hybrid DFT (HSE06) gives hexagonal Ag₃Al₅ (space group P6̄m2) a volume per atom of 17 A^3/atom. DFT-PBEsol gives trigonal SrMgCo₂Si₂ (space group P3̄m1) (remark: without LO-TO splitting) a highest Γ-point phonon frequency of 393 cm-1. DFT (r2SCAN) gives orthorhombic FeCoPt₂Ni₄ (space group C222) an average nearest-neighbor distance around Fe (CN = 12) of 2.583 Å. AK13 predicts that rhombohedral HfGe₃Si₂N₈ (space group R3m) has a harmonic average of the effective mass of holes over crystal directions of 0.825 mₑ. PBEsol on HSE06 bands + spin-orbit coupling predicts that chalcopyrite AgGaS2 (space group I-42d) has an orientation-averaged electron mobility at room temperature of 466.5 cm²/(V s), an ab-plane electron mobility μ_e at room temperature of 466.1 cm²/(V s), an electron mobility along the c axis at room temperature of 467.2 cm²/(V s), a hole mobility μ_h at room temperature (averaged over directions) of 34.46 cm²/(V s), a μ_h,ab (300 K) of 27.36 cm²/(V s) and a μ_h (∥ c, 300 K) of 48.66 cm²/(V s). hybrid DFT (HSE06) predicts that tetragonal Sr₂FeO₂F₂ (space group I4/mmm) (uniaxial strain ∥ [110]: -3.6%, transverse dimensions constant) (remark: doubtful) has a calculated E_g of 1.6 eV. AM05 predicts that stannite CuMn₂InSe₄ (-0.75% biaxial strain parallel to (001)) has a total magnetic moment per atom of 0.0 μB/atom. DFT (r2SCAN) predicts that orthorhombic CoAg₇ (space group Fmmm) has a D(E) averaged from about 0.4 eV below to about 0.4 eV above E_F of 0.306 states/eV per atom and a maximum spin magnetic moment on a single atom of 2.057 Bohr magnetons. LAK predicts that hexagonal TiSn (space group P6₃/mmc) has an E_f of 0.0 eV atom⁻¹. DFT (r2SCAN) predicts that orthorhombic Ge₃N₂O₃ (space group Cmcm) has an E_f of -0.9 eV atom⁻¹. PBEsol+DMFT gives monoclinic NiPt₄ (space group C2/m) a calculated E_g of 0.0 eV. MS-PBEl predicts that zinc-blende BeS (space group F-43m) has a volume per atom of 15 A^3/atom. r2SCAN+D3(BJ) gives trigonal NaLiMgTe₂ (space group P3m1) a volume per atom of 27 A^3/atom. hybrid DFT (HSE06) gives Ti2Si5C7 (space group R3m) (remark: without LO-TO splitting) a highest Γ-point phonon frequency of 922 cm-1. DFT-PBEsol predicts that tetragonal Pd₄Ag₃ (space group I4/mmm) has a volume per atom of 15 A^3/atom. PET-MAD-S 1.6 (machine-learned potential) predicts that monoclinic Sn₆S₃Te₂Se (space group Cm) has an E_f of -0.4 eV atom⁻¹. DFT-PBEsol gives TiCrRu4Ir2 (space group Cmmm) a bulk modulus B of 311 GPa. revTPSS predicts that Ba3In2O5Se (space group P4/mmm) has an effective mass of electrons of 0.18 mₑ. DFT-PBEsol gives CdZn4O5 (space group I-4m2) a calculated E_g of 0.3 eV. DFT-PBEsol gives rhombohedral AuAgBr₆ (space group R3̄) a Hill shear modulus of 6.21 GPa, a VRH-averaged elastic modulus E of 16.32 GPa, an elastic stiffness constant C11 of 20.35 GPa, an elastic stiffness constant C12 of 6.70 GPa, an elastic stiffness constant C13 of 19.77 GPa and an elastic stiffness constant C33 of 38.17 GPa. In experiments on unstrained CuNbO3 (C2/m), the band gap is 1.89 eV (powder, diffuse reflectance). DFT (r2SCAN) gives monoclinic CuNbO₃ (space group C2/m) (+1% biaxial strain parallel to (001)) a calculated E_g of 1.2 eV. hybrid DFT (HSE06) predicts that NaCdP (space group P-6m2) has a calculated E_g of 0.6 eV. DFT-PBEsol predicts that triclinic Li₂TaNb₅O₁₆ (space group P1) has a static ε_r of 31. r2SCAN+D3(BJ) gives rhombohedral Sr₂AuO₂Br (space group R3̄m) an E_f of -2.3 eV atom⁻¹. DFT (r2SCAN) gives Mg4SeTe3 (space group R3m) a volumetric mass density of 3.647 g/cc, a mean nearest-neighbor separation of 2.710 Å, a lattice parameter a of 4.478 Å, a unit-cell parameter c of 43.97 Å and a mean distance d_avg of the 4 nearest atoms from the Se site of 2.652 Å. r2SCAN+D3(BJ) predicts that trigonal Bi₄As₂Se₃ (space group P3̄m1) has an E_f of -0.2 eV atom⁻¹. LDA (VWN) predicts that cubic ScAgCuGa (space group F4̄3m) has a D(E) averaged from about 0.2 eV below to about 0.2 eV above E_F of 0.370 states/eV per atom and a mean carrier speed at the Fermi energy of 6.064 10⁵ m/s. DFT (r2SCAN) gives SrAu4P2 (space group R-3m) a volume per atom of 20 A^3/atom. DFT (r2SCAN) predicts that Ti2Se3 (space group R-3c) has a volume per atom of 21 A^3/atom. DD-r2SCANH+SOC gives monoclinic HgSbO₂F (space group P2₁/m) a calculated E_g of 2.6 eV. DFT (r2SCAN) gives SrCa3F8 (space group Pm-3m) a maximum zone-centre phonon frequency ω_max of the modelled cell of 398.4 cm-1 and a mixing energy relative to CaF₂ and SrF₂ in the Fm3̄m structure of 13.06 meV atom⁻¹. WC gives rhombohedral BaRu₂Sn (space group R3̄m) a total magnetic moment per atom of 0.2 μB/atom.